First-principles data

CsCaSb in No. 194 | r²SCAN+rVV10 | density 3.63 g/cm³ | energy above competing phases 236 meV/atom | cohesive energy 2.72 eV/atom
CoVO₄ in No. 109 | r²SCAN+U+rVV10 | magnetic moment 0.00 μB per atom
Cs₂AlH₃ in No. 186 | HSEsol | calculated band gap 2.13 eV
Rb₂PtBr₅ in No. 139 | HSEsol | calculated band gap 1.02 eV
KCuZnF₆ in No. 216 | hybrid DFT (HSE06) | formation energy -2.17 eV per atom
Sr2HfO4 in P21/c | hybrid DFT (HSE06) | calculated band gap 5.64 eV
K₂ZnO₂ in No. 72 | DFT-PBE | magnetic moment 0.00 μB per atom
Ti2CoH8 in I4/mmm | DFT (r2SCAN) | largest atomic moment 1.43 μB | magnetisation 0.00 T | size of the spin polarisation at Fermi level 0.0 % | lead of parallel spins over the best other order -67 meV per magnetic atom
La4I9Br3 in Pm | r²SCAN+rVV10 | density 5.43 g/cm³ | energy above competing phases 11 meV/atom | cohesive energy 4.05 eV/atom
Tl₂MnVCl₆ in No. 225 | DFT (r2SCAN) | density 4.88 g/cm³ | energy above competing phases 29 meV/atom | cohesive energy 3.46 eV/atom
AgCuS in No. 11 | DFT (r2SCAN) | volume 16.9 Å³ per atom; vs observed: AgCuS (Pmc21): volume 17.58 Å³/atom (13 K, diffraction)
Cr₂O₃ in No. 148 | PBE+U | density 4.85 g/cm³; vs observed: Cr2O3 (corundum, R-3c): density 5.225 g/cm³ (298 K, X-ray density)
LiEuCdIn in No. 216 | DFT (r2SCAN) | shear modulus 23.6 GPa | Young's modulus 59 GPa
half-Heusler LiMgP in No. 216 | HSE06's gap, shifted by Allen-Heine-Cardona theory (PBEsol) and a learned potential's expansion (of a structure that only it relaxed) | calculated band gap at 300 K 2.04 eV; vs observed: optical gap 2.43 eV (taken as a direct gap, at an unstated temperature)
SrLuCuSe₃ in No. 63 | r²SCAN+rVV10 | volume 23.3 Å³ per atom
LaNiZn₄Ge₂ in No. 123 | DFT (r2SCAN) | magnetic moment 0.00 μB per atom
BaNbS₃ in No. 194 | DFT (r2SCAN) | density 4.57 g/cm³ | cohesive energy 5.21 eV/atom | states at Fermi level 0.26 per eV per atom
Ta₃Co₈Si₃ in No. 225 | DFT (r2SCAN) | formation energy -0.39 eV per atom
Sr₂Ni₃Ge₂ in No. 166 | DFT (r2SCAN) | volume 21.1 Å³ per atom
orthorhombic SrCeO₃ | DFT-PBE | magnetic moment 0.00 μB per atom
Si3O4Br2Cl2 in I41 | DFT (r2SCAN) | formation energy -2.17 eV per atom
graphite (C) in No. 194 | r²SCAN+rVV10 | formation energy 0.00 eV per atom; vs observed: C (diamond, Fd-3m): formation enthalpy 0.45 kcal/mol (298.16 K, relative to graphite)
VO in No. 12, transition: Néel | r²SCAN linear response, Monte Carlo | Néel temperature by linear response 845 K
marcasite LiO₂, species: O2, start: crystal | r²SCAN+rVV10 (remark: the crystal is unstable) | energy to give off O2 -0.04 eV per molecule
MnRhIr in Pnma | DFT (r2SCAN) | density 14.07 g/cm³ | energy above competing phases 29 meV/atom | cohesive energy 5.56 eV/atom | states at Fermi level 0.81 per eV per atom
RbCrTi3O8 in Cm | r²SCAN+rVV10 | magnetic moment 0.00 μB per atom
3R-MoTe₂ | hybrid DFT (HSE06) | calculated least direct gap 1.47 eV; vs observed: MoTe2 (P63/mmc): smallest direct gap 1.03 eV (room-temperature photoluminescence)
layered Li₂MnO₃ in No. 12 | r²SCANh | band gap by r2SCANh 3.81 eV | excess of the least direct gap over the band gap by r2SCANh 0.06 eV; vs observed: band gap 2.17 eV (powder, diffuse reflectance)
YbAu₂ in No. 139 | DFT (r2SCAN) | largest atomic moment 0.29 μB | magnetisation 0.00 T | size of the spin polarisation at Fermi level 0.0 %
Sr2AuAs in P21/m | DFT (r2SCAN) | magnetic moment 0.00 μB per atom
KFePdF₆ in No. 53 | r²SCANh | calculated least direct gap 2.43 eV | density 3.91 g/cm³
Cr₃Mn₄C₃ in No. 186 | DFT-PBE | largest atomic moment 0.96 μB | magnetisation 0.00 T | size of the spin polarisation at Fermi level 0.0 % | lead of parallel spins over the best other order -4 meV per magnetic atom